DFT results

crystal	symmetry	system	functional	remark	calculated band gap [eV]	measured
NbHf2S5Te	Cm	-1.5% axial strain in the [100] direction	r2SCAN+D3(BJ)	-	0.00	-
TaPd6Zn	P4/mmm	at 3 GPa	HSE12s	-	0.00	-
Ga5Ir2Ba	Immm	[001]–[100] shear strain: +4.5%	HSE06	-	0.00	-
NaSbSe2	C2/c	fixed NaSbS2 cell	PBEsol+D3	-	0.00	unstrained NaSbSe2 (Fm-3m): band gap 1.3 eV (298 K, approximate)
Cu6Si2O7	P2/c	-	evGW0@r2SCAN	-	1.44	-
RuTi15	Pm-3m	-	r2SCAN	-	0.00	-
Al3Ga3N5Sb	Pmm2	-	r2SCAN	-	0.00	-
Sn2CuAu2Ni3	Pm	-	optPBE-vdW	-	0.00	-
ScGeBiTe4	-	sheet	HSE06	-	1.26	-
Cu4Sb4Se3STe4	Pm	-2% biaxial strain parallel to (001)	HSE06+D3(BJ)	-	0.87	-
Ni8N	Fm-3m	ferromagnetic configuration	r2SCAN	-	0.00	-
HgCs2Se2	C2/m	-	mTASK	-	3.33	HgCs2Se2 (Pbam): band gap 2.9 eV (powder, diffuse reflectance)
C3H3IO2	Cmce	2 GPa	HSE06+D3(BJ)	-	3.31	-
V7Sn	I4/mmm	-	LDA (VWN)	-	0.00	-
In5AlN3Sb3	Amm2	-	HSE03	-	0.00	-
Ge2H4O2SSe	Pc	2 GPa	optB88-vdW	-	2.26	-
C8H9N3O2S2	P-1	-	BEEF-vdW	-	2.64	-
AgYSeTe	R-3m	-	r2SCAN	-	1.89	-
Mg2SnS4	Cmc21	-	HSE06	-	1.58	Mg2SnS4 (orthorhombic, Pnma): band gap 2.05 eV (approximate)
RuPd3Co2	P3m1	-	PBEsol	-	0.00	-
Pb2RaP2	P-3m1	-	PBEsol	doubtful: the gap is so narrow that the bands may be crossed or inverted	0.02	-
CsSbCl6	R-3m	-	PBE0	-	3.91	-
TaLaBa2O6	R-3	-1.5% equibiaxial strain in (11-20), other strain components zero	HSE06	doubtful: the cells may differ in a second way, such as a distortion that only some of them made, so their differences needn't come from the stated change	5.17	-
MgP2	Cmce	-	HSE06	-	1.37	-